Simulation summary

Compound  Space group  System  Functional  Remark  Result  experiment
α-quartz GeO2  P3221  -  GGA-PBE  -  volume per atom 14.2 Å3/atom  volume 13.53 Å³/atom (diffraction)
Ba2TiSnO6  Amm2  neutral Ba vacancy, 30-atom cell  HSE  doubtful  total magnetization of the cell 1.998 μB  -
monoclinic Mg5S3Se2  Cm  -  HSE  -  calculated VBM–CBM gap 3.88 eV  -
rhombohedral GeBiSbTe4  R3m  ultrathin sheet, 1 layer  rev-vdW-DF2  doubtful  electron affinity (EA) 5.01 eV  -
monoclinic MnVO4(0 0 1) surface  P2_1/c  7.3 Å film  GGA-PBE  -  γ_surf 0.90 J/m²  -
triclinic SnSi3  P1  -  MACE-MPA-0 (machine-learned potential)  doubtful  volume per atom 21.3 Å3/atom  -
rhombohedral InGaAl2O6  R3  -  HSE  doubtful: it includes the strain energy of another functional's geometry  mixing enthalpy with respect to R32 InAlO3 and R32 GaAlO3 4.421 meV per atom  -
orthorhombic Ti2NiSn(1 0 0) surface  Ama2  6.8 Å film  GGA-PBEsol  -  vacuum work function 4.21 eV  -
hexagonal BiCu  P6_3/mmc  neutral copper-on-bismuth antisite, 32-atom cell  r²SCAN  -  mean outward relaxation of the nearest neighbours around the defect -0.134 angstrom; max. displacement of host atoms 0.135 angstrom  -
orthorhombic barium zinc fluoride (BaZnF4)  Cmc2_1  (0 1 0) facet, 7.3 Å film  GGA-PBEsol  -  γ_surf 0.28 J/m²  -
HfNbN2  Pmma  -  GGA-PBE  -  cell length a 5.515 angstrom; lattice parameter b 3.070 angstrom; length of lattice vector c 5.317 angstrom  -
zinc-blende iron mononitride(1 1 0) surface  -  6.0 Å film  revPBE  doubtful  γ_surf 1.29 J/m²  -
WMoS2Se2  Pm  sheet, 2 layers  rev-vdW-DF2  -  cleaving energy 0.42 J/m²  -
NaCl-type cesium fluoride(1 1 0) surface  -  10.5 Å film  LDA  -  ionization potential 5.47 eV  -
rock-salt titanium monocarbide(1 1 0) surface  Fm-3m  6.1 Å film  GGA-PBEsol  -  N(E) within ~0.2 eV of E_F 0.222 states/eV per atom  -
chalcopyrite cadmium silicon arsenide  -  -  B3LYP  -  calculated VBM–CBM gap 1.61 eV  band gap 1.55 eV